Crystal; Symmetry; Case; observed; Theory; Remark; Result
scandium aluminate; R3c; -; -; PBE; -; "frequency of the lowest Γ-point optical mode (negative values denote imaginary frequencies) 228.9 cm-1; direction-averaged optical dielectric constant 4.208; static refractive index n(0) averaged over directions 2.051; birefringence Δn (ne − no) -0.061"
BaTiTe2H2; Pmm2; -; -; GLLB-SC; -; computed Eg (direct) 0.561 eV
Zr2S3Te; P3m1; biaxial ε∥ = +3%, (0001) plane; -; PBE+D3(BJ); -; strain component in the direction normal to (0001) -3.253 %
Li2FeO3; C2/m; +2% biaxial strain in (001), no Poisson relaxation; -; PBEsol; -; magnetic moment per atom 0.33 μB/atom
bcc tungsten; -; -; shear modulus = 160.6 GPa (bcc), Young's modulus = 415 GPa (bcc), C11 = 521 GPa (single crystal), C12 = 204.37 GPa (cubic, single crystal, 297 K); PBE; -; "density of states within about 0.2 eV of the Fermi energy 0.455 states/eV per atom; Fermi-surface average of vF 8.154 10⁵ m/s; Hill-averaged shear modulus GH 148.1 GPa; Hill-averaged Young's modulus 383.7 GPa; C11 531.0 GPa; C12 204.2 GPa"
GaAlAsSb; P3m1; +1% uniaxial strain along [1-100]; -; SevenNet-0+D3(BJ) (machine-learned potential); -; volume 25.8 A^3/atom
Pb2BiVO6; P4/mmm; -; Pb2BiVO6 (Pc): volume = 16.36 Å³/atom (diffraction); MACE-MPA-0 (machine-learned potential); not the ground state; volume 14.8 A^3/atom
HfSnS4; Cmmm; under 1 GPa pressure; -; MACE-MPA-0 (machine-learned potential); -; volume 22.7 A^3/atom